Simulation summary

We ran r²SCAN on trigonal Mo3ZrC2N2 in P-3m1 (+1% (11-20) biaxial strain) and found that its volume is 11.1 Å³/atom.
We ran PBE on monoclinic NbTaP4 in Cm (+1.5% strain along [100], no Poisson relaxation) and found that its energy relative to the unstrained cell is 4.061 meV/atom and its uniaxial stress, positive in tension is 5.446 GPa.
When tetragonal TiZrSn2O6 in P4mm is calculated with MACE-MPA-0 (machine-learned potential) (remark: without LO-TO splitting), the highest zone-center phonon is 872 cm-1.
We ran PET-OMat-S (machine-learned potential) on hexagonal Nb4TaC5 in P-6m2 and found that its formation energy is -0.16 eV/atom.
We ran SevenNet-0 (machine-learned potential) on monoclinic GaIn2Sb3 in Cc and found that its volume is 34.3 Å³/atom.
When tetragonal PdTh2 in I4/mcm is calculated with r²SCAN, the lowest optical phonon at the zone centre (negative if imaginary) is 60.46 cm⁻¹.
We ran PBE on 4H-SiC (+2.4% [1-100] uniaxial strain) (remark: doubtful: the result may have an error that comes from the set-up or the analysis) and found that its electron effective mass is 0.34 m_e. Experiment gives unstrained SiC (4H, P63mc) an electron mass of 0.36 m_e (conductivity).
When hexagonal Hg2AsF in P-6m2 (-1.5% (0001) biaxial strain) is calculated with PET-OMat-S (machine-learned potential), the volume is 24.1 Å³/atom.
When tetragonal AlNaH4 in P42/nmc is calculated with AM05, the computed band gap is 3.99 eV.
We ran PET-OMAD-S+D3(BJ) (machine-learned potential) on 3R-MoSSe in R3m (at 4 GPa) and found that its volume is 16.5 Å³/atom.
When Ga3PSb2 in I-4m2 (on the lattice of In3PSb2) is calculated with RPBE, the lowest optical phonon at the zone centre (negative if imaginary) is 56.44 cm⁻¹.
When rhombohedral ZnK4As2 in R-3m is calculated with PBEsol, the lattice constant a is 5.688 Å, the lattice constant c is 26.71 Å, the density is 2.474 g/cm³ and the mean distance to the nearest neighbour is 2.896 Å. As measured, it has a = 5.753, c = 26.866 Å (293 K, diffraction).
We ran HSE03 on Zn3InScO6 in R3m (on the lattice of Zn3InAlO6) and found that its computed band gap is 3.05 eV.
When trigonal Cr3O in P-31c (-1.2% [0001] uniaxial strain) is calculated with PBEsol, the density of states within about 0.4 eV of the Fermi level is 1.103 states/eV per atom and the energy relative to the unstrained cell is 0.573 meV/atom.
We ran r²SCAN on ThCoGa4 in Cmcm (-4.5% uniaxial strain along [001], other dimensions held) and found that its computed band gap is 0.00 eV. In the lab, unstrained ThCoGa4 (Cmcm) shows a band gap of 0 eV (metallic, no gap).
We ran PET-OMAD-S (machine-learned potential) on tetragonal ZnCdS2 in P-4m2 (under 4.5 GPa pressure) and found that its volume is 20.6 Å³/atom.
We ran PET-OMat-S (machine-learned potential) on monoclinic Pb6S5Se in C2/m and found that its volume is 27.6 Å³/atom.
We ran PBEsol on a 2D form of In2SeS (remark: doubtful) and found that its ionization potential is 6.08 eV.
We ran rSCAN on trigonal AuBSe2 in P3m1 (-4.5% (0001) biaxial strain) (remark: doubtful) and found that its mean Fermi velocity is 10.65 10⁵ m/s.
We ran MS2 on cubic V2Ti in Fd-3m (+1.5% [111] uniaxial strain) and found that its density of states within about 0.2 eV of the Fermi level is 2.642 states/eV per atom.
When monoclinic AlInS3 in Cm is calculated with SevenNet-l3i5+D3(BJ) (machine-learned potential), the volume is 20.7 Å³/atom.
We ran PBEsol on monoclinic GeSi5C5Sn in Cm (shear strain of +3.6% between the [100] and [010] directions) and found that its mean distance to the nearest neighbour is 1.958 Å, its shortest distance from C to its first shell of neighbours is 1.881 Å and its longest distance from C to its first shell of neighbours is 2.216 Å.
We ran rSCAN on a 2D form of HfSnS4 and found that its hole mass (harmonic mean over directions) is 0.331 m_e.
When monoclinic GaAlN2 in C2/m is calculated with LDA, the volume is 14.7 Å³/atom.
We ran r²SCAN on orthorhombic NiCo2RuSi8 in Pmmm and found that its longest distance from Ru to its first shell of neighbours is 2.426 Å.
We ran PBEsol on monoclinic Bi2Sb in C2/m (+2% [001] uniaxial strain) and found that its longest distance from Sb to its first shell of neighbours is 3.366 Å and its mean transverse strain is -1.000 %.
We ran PBEsol on orthorhombic NiPtCoMn in Pmmm and found that its volume is 11.9 Å³/atom.
When tetragonal ZrHf3S8 in P-4m2 is calculated with PBE, the computed smallest direct gap is 0.749 eV.
We ran BLYP on Ga4NPAs2 in I-4 (-1% biaxial strain in the (001) plane) and found that its computed band gap is 0.00 eV.
When trigonal Gd2O3 in P-3m1 (at the lattice parameters of Y2O3) is calculated with PBEsol, the computed band gap is 3.07 eV. Experimentally, unstrained Gd2O3 (Ia-3) has a band gap of 5.3 eV (approximate).
We ran WC on Co3NiSi8 in C2/m and found that its density of states within about 0.4 eV of the Fermi level is 0.266 states/eV per atom.
When orthorhombic GaAl3Sr in Cccm is calculated with PET-OMat-S (machine-learned potential), the volume is 22.3 Å³/atom.